crystal  space group  system  measured  functional  remark  result
KCu4As2  R-3m  -1.5% biaxial strain in the (0001) plane  -  GGA-PBE  -  volume 18.1 Å³/atom
PtPd2NiSi4  Pm  +1.6% biaxial strain in the (100) plane  -  GGA-PBE  -  volume 14.7 Å³/atom
ZrVS4  -  2D slab  -  GGA-PBEsol  -  density of states within about 0.2 eV of the Fermi level 0.532 states/eV per atom; spin polarisation near the Fermi level 71.20 %; largest spin moment on one atom 0.877 μB
ordered Sc0.8Ga0.2N  R-3m  -  -  PET-MAD-S 1.6 (machine-learned potential)  -  lowest optical phonon at the zone centre (negative if imaginary) 98.13 cm⁻¹
TiMo2SnS8  C2/m  -  -  r2SCAN meta-GGA  -  volume 20.6 Å³/atom
BeGa  P-6m2  at 8 GPa  -  r²SCAN+D3(BJ)  -  volume 11.8 Å³/atom
ZnGeNAs  P3m1  -  -  PBE+D3  -  density of states within about 0.2 eV of the Fermi level 0.517 states/eV per atom
NbSnS4  -  2D slab, +1.5% uniaxial strain in its plane, at right angles to a shortest lattice vector, other dimensions held  -  GGA-PBEsol  -  work function 5.72 eV
NaSb  P63/mmc  started as wurtzite  -  GGA-PBE  -  density of states within about 0.2 eV of the Fermi level 0.752 states/eV per atom; energy relative to the P21/c structure 634.0 meV/atom
GeSiO4  P21212  at 4 GPa  -  GGA-PBE  -  longest distance from Si to its first shell of neighbours 1.838 Å; change in volume -1.483 %
CuIn2Te4  I-4  +2% biaxial strain in the (100) plane  -  MACE-MPA-0 (machine-learned potential)  -  volume 34.2 Å³/atom
CaMn3V4O12  Im-3  -  a = 7.408 Å (powder, X-ray diffraction)  GGA-PBE  -  lattice constant a 7.433 Å; density 4.858 g/cm³; mean distance to the nearest neighbour 2.004 Å
cubic perovskite KBiO3  -  -  -  PET-OMat-S (machine-learned potential)  -  bulk modulus 84 GPa
Ga2NAs  Pm  -  -  GGA-PBEsol  -  density of states within about 0.4 eV of the Fermi level 0.097 states/eV per atom
ZrAs  Fm-3m  +1.5% biaxial strain in the (001) plane  -  r2SCAN meta-GGA  -  density of states within about 0.2 eV of the Fermi level 0.515 states/eV per atom; mean Fermi velocity 7.243 10⁵ m/s
HgZn5O6  P3m1  -  -  GGA-PBE  -  density 6.518 g/cm³; mean distance to the nearest neighbour 2.015 Å; lattice constant a 3.320 Å; lattice constant c 16.64 Å; mean distance from the Hg site to its 4 nearest neighbours 2.275 Å
Mg6S3Te2Se  P31m  +0.5% biaxial strain in the (0001) plane  -  vdW-DF-C09  -  computed band gap 2.00 eV
Pt3Cd4  C2/m  -1% biaxial strain in the (001) plane  -  GGA-PBE  -  volume 20.9 Å³/atom
MnRhCoSn  F-43m  at 15 GPa  MnRhCoSn (F-43m) at ambient pressure: saturation moment per atom = 1.208 μB (5 K, SQUID magnetometry)  GGA-PBE  -  net magnetic moment 1.25 μB/atom
BaSrZr2O6  Amm2  -  -  GGA-PBEsol  -  formation energy -3.40 eV/atom
TaWCN  Pmn21  -  -  PET-MAD-S 1.6 (machine-learned potential)  -  volume 10.7 Å³/atom
SiC  P3m1  +3% uniaxial strain along [0001], other dimensions held  unstrained SiC (3-layer polytype, F-43m): highest zone-centre phonon = 795 cm⁻¹ (Raman)  GGA-PBEsol  without LO-TO splitting  highest zone-center phonon frequency 870 cm-1
PdPb2  I4/mcm  -  band gap = 0 eV (C16, a metal, no gap)  GGA-PBE  -  computed band gap 0.00 eV
Ba2HgFeS4  P4/mmm  +1% biaxial strain in the (110) plane, other dimensions held  -  GGA-PBEsol  -  density of states at the Fermi level 0.324 states/eV per atom; spin polarisation near the Fermi level -76.82 %; largest spin moment on one atom 2.748 μB; energy relative to the unstrained cell 1.424 meV/atom; mean in-plane stress, positive in tension 0.835 GPa